Simulation summary

r²SCAN predicts that Ag2Pd3Se4 in P21/c has a volume of 20 Å³/atom.
r²SCAN gives monoclinic YTi$_4$N$_5$ in C2/m, #12 a volume of 10 Å³/atom.
r²SCAN gives orthorhombic Ba$_2$CuInS$_4$ in Pna2$_1$, #33 a volume of 26 Å³/atom.
r2SCAN+rVV10 predicts that monoclinic TeSO in P2$_1$, #4 has a volume of 23 Å³/atom.
Experimentally, Zn3TeO6 (C2/c) has a volume of 11.32 Å³/atom (293 K, diffraction). r²SCAN gives Zn3TeO6 in R3 a volume of 11 Å³/atom.
GGA-PBEsol predicts that γ′-tetranickel nitride has a volume of 10 Å³/atom.
r²SCAN predicts that rhombohedral Cr$_6$B in R$\bar{3}$m, #166 has a volume of 11 Å³/atom.
optB86b-vdW predicts that triclinic Cu$_2$GeSb$_2$S$_6$ in P1, #1 (nonmagnetic calculation) has a volume of 24 Å³/atom.
r2SCAN+rVV10 gives triclinic AuSbO$_2$ in P$\bar{1}$, #2 a volume of 14 Å³/atom.
r2SCAN+rVV10 gives orthorhombic Fr$_4$RaSr$_2$CaBi$_4$ in Pmn2$_1$, #31 a volume of 47 Å³/atom.
r²SCAN gives triclinic Na$_2$OsF$_7$ in P1, #1 a volume of 16 Å³/atom.
r²SCAN predicts that orthorhombic Ga$_2$HfTaN$_5$ in Pca2$_1$, #29 has a volume of 12 Å³/atom.
r²SCAN gives PrCo₂Al₈ in Pbam a volume of 16 Å³/atom.
In the lab, Sr2TiO4 (I4/mmm) shows a volume of 13.58 Å³/atom (diffraction). r²SCAN predicts that Ruddlesden-Popper strontium orthotitanate in I4/mmm, #139 has a volume of 14 Å³/atom.
Measurements on LiBO2 (P21/c) find a volume of 9.26 Å³/atom (diffraction). r²SCAN gives monoclinic lithium metaborate (LiBO$_2$) in Cc, #9 a volume of 7 Å³/atom.
r2SCAN+rVV10 predicts that SnSb2Se3S in Pnma has a volume of 26 Å³/atom.